Calculated properties

SrAlZn2Si2 (P-3m1, #164) / HSE06 / calculated bandgap 0.00 eV
AgAlSiS4 (I-4, #82), +1% biaxial strain in the (001) plane / PBEsol+SOC / calculated bandgap 2.59 eV
ZrMoSi6 (P4/mmm, #123), on the lattice of ZrMoAl6 / HSE06 / calculated bandgap 0.00 eV
ordered Ga0.4Al0.6As (Cm, #8), at 4 GPa / PBEsol / calculated bandgap 1.25 eV
LuTaSe4 (P2/c, #13) / r2SCAN+D3(BJ) / calculated bandgap 0.73 eV
ZrTiOSe (P-6m2) / LAK / calculated bandgap 0.00 eV
InAl2P2Sb (Cm, #8), +2.4% uniaxial strain along [100] / MN15-L / calculated bandgap 1.21 eV
CuSbS4 (C2/c, #15) / evGW0@r2SCAN / calculated bandgap 1.98 eV
B2NP (Pmn21), -2.25% uniaxial strain along [010], other dimensions held / HSE06 / calculated bandgap 1.43 eV
Lu2WO6 (I-42m, #121) / HSE06 / calculated bandgap 5.62 eV
ordered WS1.75Se0.25 (Cm, #8) / HSE06+D3(BJ) / calculated bandgap 1.27 eV
BAlNAs (R3m, #160) / HSE06 / calculated bandgap 0.00 eV
Cd3ZnTe3S (Pmm2), -2% uniaxial strain along [001] / HSE06 / calculated bandgap 1.32 eV
BaMg2P2 (I4/mmm, #139) / HSE06 / calculated bandgap 1.31 eV
SrCu2SiSSe3 (P1, #1) / evGW@r2SCAN / calculated bandgap 2.36 eV
In2Au2Ag (P-3m1, #164) / HISS+SOC / calculated bandgap 0.00 eV
MgSc2SeS2Te (P1, #1) / PBEsol / calculated bandgap 1.64 eV
PtS (P42/mmc) / HSE03 / calculated bandgap 1.43 eV [expt.: band gap = 0.64 eV (tetragonal, B17, polycrystal, thermal gap, p-type)]
NaZnAsO4 (I-4, #82), -1% uniaxial strain along [100] / HSE06 / calculated bandgap 4.99 eV
InS (Pnnm) / r2SCAN / calculated bandgap 1.79 eV [expt.: band gap = 2.11 eV (orthorhombic, single crystal, 10 K, optical absorption)]
Hf2NbCN2 (I4/mmm, #139) / r2SCAN-L / calculated bandgap 0.00 eV
HfTiBS (P-3m1, #164) / MVS / calculated bandgap 0.00 eV
CuRhAl2 (P4/mmm, #123) / PBEsol+DMFT / calculated bandgap 0.00 eV
ScAl5N6 (P31m, #157) / HSE06 / calculated bandgap 5.21 eV